BEEF-vdW predicts that Na3MoCl6 (space group P-31c) has a maximum local spin moment of 2.496 μ_B. r²SCAN predicts that Na$_2$MnGeO$_4$ (space group Pc, monoclinic) has a maximum local spin moment of 4.177 μ_B. HSE12s predicts that the (110) surface of MnSn4Te5 (space group I4) (13.8 Å film) (remark: not the ground state) has a maximum local spin moment of 4.712 μ_B. WC gives Cs$_{12}$Pt$_6$CP$_{11}$ (space group P1, triclinic) a maximum local spin moment of 0.262 μ_B. HISS gives the (001) face of orthorhombic gadolinium orthochromite (10.5 Å thick) (remark: not the ground state) a maximum local spin moment of 6.936 μ_B. r²SCAN gives the (101) face of iron diindium tetraselenide (space group I-42m, tetragonal) (5.1 Å thick) a maximum local spin moment of 3.416 μ_B. HISS predicts that the (001) face of chromous bromide (space group P4$_2$/mnm, tetragonal) (5.6 Å thick) has a maximum local spin moment of 3.849 μ_B. TM gives CuCo2As2O8 (space group P-1) (remark: doubtful) a maximum local spin moment of 2.613 μ_B. rMS-RPBEl predicts that a neutral K interstitial in KAlS2 (space group C2) (32-atom cell) has a maximum local spin moment of 0.019 μ_B. LAK gives an I$_\text{Se}$ center (3-fold site) in Na$_2$TaVSe$_4$ (space group P-6m2, hexagonal) (site fraction 1/16) a maximum local spin moment of 2.086 μ_B. optB88-vdW gives Mg$_3$VO$_4$ (space group Cmmm, orthorhombic) a maximum local spin moment of 2.404 μ_B. TASK predicts that a Ga$_\text{Cd}$ center in ordered Mg$_{0.75}$Cd$_{0.25}$S (space group P-43m, cubic) (site fraction 1/8) has a maximum local spin moment of 0.401 μ_B. GGA-PBEsol predicts that the (11-20) surface of CoAgCu5 (space group R3m) (5.2 Å film) has a maximum local spin moment of 1.857 μ_B. GGA-PBEsol gives Rb2ReI6 (space group Fm-3m) (remark: not the ground state) a maximum local spin moment of 2.114 μ_B, a ν (Hill average) of 0.294, a longitudinal sound speed in the polycrystalline material of 1.945 km s⁻¹, a transverse wave speed c$_T$ in a polycrystalline solid of 1.050 km s⁻¹ and a θ$_D$ from the mean sound velocity of 102.6 K. GGA-PBEsol gives a neutral V$_\text{N}$ center (site 1 of 3) in Sr$_2$CaWN$_4$ (space group Pmn2$_1$, orthorhombic) (cell size N$_{atoms}$ = 32) (remark: doubtful: the result may have an error that comes from the set-up or the analysis) a maximum local spin moment of 0.031 μ_B. HISS gives the (10-11) face of Gadox (gadolinium oxysulphide) (11.8 Å thick) a maximum local spin moment of 6.930 μ_B. TASK predicts that MgCrP2O7 (space group C2) has a maximum local spin moment of 3.880 μ_B. GGA-PBEsol gives Mg$_3$NiO$_4$ (space group Pm-3m, cubic) a maximum local spin moment of 1.280 μ_B. r²SCAN predicts that a neutral V$_\text{As}$ center (site 1 of 2) in B$_4$PAs$_2$Sb (space group R3m, rhombohedral) (cell size N$_{atoms}$ = 32) (remark: doubtful: the cell, or its vacuum, may be too small for this result) has a maximum local spin moment of 0.411 μ_B. r2SCAN+rVV10 predicts that Ni$_2$ZrSnO$_6$ (space group R3, rhombohedral) (remark: not the ground state) has a maximum local spin moment of 1.674 μ_B. r²SCAN gives the (001) surface of Ba2NiN2 (space group I4/mmm) (18.9 Å film) a maximum local spin moment of 1.084 μ_B. HSE predicts that the (110) face of Ni$_2$Ge$_3$O$_8$ (space group C2/m, monoclinic) (14.6 Å thick) has a maximum local spin moment of 1.743 μ_B. In experiments on KMnF3 (Pnma), the ordered moment is 4.8 μB (for Mn, 10 K, neutron powder diffraction). r2SCAN+rVV10 predicts that potassium trifluoromanganate (space group Pnma, orthorhombic) (remark: not the ground state) has a maximum local spin moment of 4.440 μ_B. r2SCAN+rVV10 gives Cu$_2$NiSiO$_5$ (space group C2/m, monoclinic) a maximum local spin moment of 1.699 μ_B.